Calculated properties

ordered PbSe0.5Te0.5 (space group #31), (110) surface, 12.6 Å thick layer by GGA-PBEsol -> calculated direct gap Eg,dir 0.595 eV [lab value: bulk PbSe0.5Te0.5 (alloy, Fm-3m): band gap 0.3 eV (300 K, optical gap)]
Rh3Hf2Y (space group #123) by GGA-PBEsol -> cell volume per atom 17.9 Å^3/atom
Al2Pd (space group #225), ruthenium-for-palladium substitution (RuPd), 1 in every 16 substituted by GGA-PBEsol -> DOS near EF (about ±0.4 eV) 0.376 states/eV per atom
LiNbFeSn (space group F-43m) by SevenNet-l3i5+D3(BJ) (machine-learned potential) -> lowest optical-branch frequency at the BZ center (negative for an imaginary mode) 118.8 cm⁻¹